Simulation summary

formula	space group	case	method	remark	result	experimental value
Co₄Ir₅	I4/mmm	-	GGA-PBEsol	not the ground state	near-Fermi-level density of states (DOS, window half-width ≈ 0.2 eV) 1.442 states/eV per atom; spin polarization near E_F 4.15 %; maximum site-projected spin moment 1.288 Bohr magnetons	-
Br₂CdI₂Pb	C2/m	ultrathin sheet, 1 monolayer	HSE06+D3(BJ)	doubtful: it includes the strain energy of another functional's geometry	E_form -0.97 eV/atom	-
MgPd₁₂Zr₃	P4/mmm	-	optB86b-vdW	-	near-Fermi-level density of states (DOS, window half-width ≈ 0.4 eV) 0.400 states/eV per atom	-
wurtz-kesterite Li₂Se₄SnZn	-	sodium-on-lithium substitution (Na(Li)) (site 1 of 2), on 1 of 8 sublattice sites	r2SCAN meta-GGA	-	ΔE_sub 0.32 eV	-
CuRh₃	C2/m	neutral oxygen at an interstitial site (Oᵢ), 32-atom cell, Cu-rich growth conditions	DFT-LDA	doubtful: it includes the strain energy of another functional's geometry	ΔE_f -0.25 eV	-
Mo₆V	R-3m	(0001) surface, 6.3 Å slab	HISS	-	E_vac − E_F 3.92 eV	-
Ca2Pb2Te3S	I4/mmm	-	DFT-LDA	doubtful: it includes the strain energy of another functional's geometry	mixing enthalpy with respect to P4/mmm CaPbTe₂ and P4/mmm CaPbS₂ 44.84 meV atom⁻¹	-
Ag₂GeS₂Se	Cmc2₁	-	r2SCAN meta-GGA	-	calculated E_g 0.80 eV	-
Cu₅Rh	Cmmm	(100) surface, 7.3 Å slab	GGA-PBEsol	doubtful	near-Fermi-level density of states (DOS, window half-width ≈ 0.2 eV) 0.629 states/eV per atom	-
B₃CsH₃	Fm-3m	neutral cesium self-interstitial (Csᵢ), supercell size: 28 atoms	r2SCAN meta-GGA	doubtful	total magnetic moment per cell 0.338 Bohr magnetons; maximum site-projected spin moment 0.019 Bohr magnetons	-
Pt₂RhZn	R-3m	(10-10) surface, 7.9 Å slab	GGA-PBEsol	-	near-Fermi-level density of states (DOS, window half-width ≈ 0.2 eV) 1.195 states/eV per atom; maximum site-projected spin moment 0.000 Bohr magnetons	-
CKNSe	Pbcm	-	PET-OMAD-S (machine-learned potential)	-	atomic volume 22.1 Å³ per atom	-
Si₁₁Sn₃	I-4m2	neutral silicon antisite on the tin site (Si(Sn)) (site 1 of 2), 28-atom cell, Sn-rich growth conditions	r2SCAN meta-GGA	-	ΔE_f -0.52 eV	-
MnNNi₂Pt	P4/mmm	chromium-on-manganese substitution (Cr(Mn)), on 1 of 8 sublattice sites	r2SCAN meta-GGA	-	near-Fermi-level density of states (DOS, window half-width ≈ 0.4 eV) 0.754 states/eV per atom; spin polarization near E_F -17.21 %; maximum site-projected spin moment 3.338 Bohr magnetons	-
Al₂CuFeIr₂Ti₂	P-4m2	zinc-on-copper substitution (Zn(Cu)), on 1 of 4 sublattice sites	r2SCAN meta-GGA	-	unit-cell parameter a 4.243 angstrom; c lattice constant 6.032 angstrom; avg. dopant–NN distance (8 neighbors) 2.635 angstrom; ΔV_atom/V_atom 0.430 %	-
Pt₄Si₃Sr₂	C2	neutral strontium antisite on the platinum site (Sr(Pt)) (4-fold site), supercell size: 36 atoms	AM05	doubtful: the cells may differ in a second way, such as a distortion that only some of them made, so their differences needn't come from the stated change	near-Fermi-level density of states (DOS, window half-width ≈ 0.4 eV) 0.458 states/eV per atom	-
Pb₃S₂Se	C2/c	(010) surface, 12.7 Å slab	r2SCAN meta-GGA	-	specific surface energy 0.31 J/m²	-
La₂ScY	R3m	-	GGA-PBEsol	-	atomic volume 30.4 Å³ per atom	-
enargite-type Cu₃S₄Sb	-	silicon-on-copper substitution (Si(Cu)) (site 1 of 2), on 1 of 12 sublattice sites	r²SCAN+SOC	doubtful: it includes the strain energy of another functional's geometry	ΔE_sub -0.07 eV	-
BiC₂Sb₃Y₈	Amm2	-	HSE06 hybrid DFT	-	near-Fermi-level density of states (DOS, window half-width ≈ 0.4 eV) 0.612 states/eV per atom	-
AlGaNbTi	Pmmm	germanium-on-gallium substitution (Ge(Ga)), on 1 of 8 sublattice sites	r2SCAN meta-GGA	-	near-Fermi-level density of states (DOS, window half-width ≈ 0.4 eV) 0.510 states/eV per atom	-
BaCd₂	Imma	(110) surface, 4.4 Å slab	r²SCAN+rVV10+SOC	doubtful	near-Fermi-level density of states (DOS, window half-width ≈ 0.2 eV) 0.427 states/eV per atom	-
Se₄Ta₂Ti	C2/m	(110) surface, 13.1 Å slab	HISS	doubtful	calculated E_g 0.61 eV	-
TaRh3	R-3m	-	DFT-LDA	-	atomic volume 13.9 Å³ per atom	TaRh3 (Pm-3m): volume 14.38 Å³/atom (diffraction)